First-principles data

Task: estimate the PBE0@PBE result for Al2AsPO8 (P222) (biaxially strained by -0.8% in the (100) plane).
Answer: theoretical smallest direct gap 6.309 eV

Q: What does DFT-PBE give for chalcopyrite copper aluminum diselenide (biaxially strained by +1.5% in the (001) plane)?
A: The theoretical smallest direct gap is 0.778 eV.
Experiment gives unstrained CuAlSe2 (chalcopyrite, I-42d) a band gap of 2.67 eV (298 K).

Q: What does WC give for Hf2CaBaO6 (Pmm2)?
A: The theoretical smallest direct gap is 3.845 eV.

Q: What does DFT-PBEsol give for pyrite-type MgTe2 (Pa-3) (+1.5% biaxial strain in the (111) plane)?
A: The theoretical smallest direct gap is 1.052 eV.

Q: What does r²SCANh give for double perovskite TiCa2SiO6 (biaxially strained by +4.5% in the (001) plane)?
A: The theoretical smallest direct gap is 3.430 eV.

Task: estimate the DFT-PBEsol result for ordered Si0.5Sn0.5 (P3m1).
Answer: theoretical smallest direct gap 0.444 eV

Q: What does HSE06@PBE give for ordered Sn0.0625Ge0.0625Si0.875 (P-42m) (biaxially strained by -1.6% in the (001) plane)?
A: The theoretical smallest direct gap is 0.746 eV.

Q: What does HSE06@PBE give for strontium hafnate (SrHfO3) (Imma) (biaxially strained by +1.5% in the (001) plane)?
A: The theoretical smallest direct gap is 5.836 eV.
As measured, SrHfO3 (Pnma) has a band gap of 6.1 eV (film, spectroscopic ellipsometry).

Task: estimate the DFT-PBE result for a 2D form of ordered Mo0.5W0.5Se2 (remark: doubtful: the gap is so narrow that the bands may be crossed or inverted).
Answer: theoretical smallest direct gap 0.079 eV

Task: estimate the HSE06@PBE result for Sb2Se2Te (R-3m).
Answer: theoretical smallest direct gap 0.447 eV

Task: estimate the DFT (r2SCAN) result for ordered Hf0.25Zr0.75O2 (P-4m2) (biaxially strained by -0.8% in the (001) plane).
Answer: theoretical smallest direct gap 4.749 eV

Q: What does hybrid DFT (HSE06) give for lanthanum lutetium oxide (LaLuO3) (P3m1)?
A: The theoretical smallest direct gap is 5.935 eV.
Measurements on LaLuO3 (Pnma) find an optical gap of 5.6 eV (at an unstated temperature, on a single crystal).

Q: What does DFT (LDA) give for ordered AlP0.5As0.5 (R3m) (at 8 GPa)?
A: The theoretical smallest direct gap is 2.050 eV.

Q: What does PBE+D3 give for BaPI (Cc) (biaxially strained by +1.6% in the (010) plane)?
A: The theoretical smallest direct gap is 0.301 eV.

Task: estimate the SCAN result for Si2GeO6 (C2).
Answer: theoretical smallest direct gap 5.307 eV

Q: What does PBE0@PBE give for willemite-II silicon nitride (biaxially strained by -1.5% in the (111) plane)?
A: The theoretical smallest direct gap is 6.349 eV.
Measurements on unstrained Si3N4 (Fd-3m) find a band gap of 4.85 eV (powder, soft X-ray emission and absorption).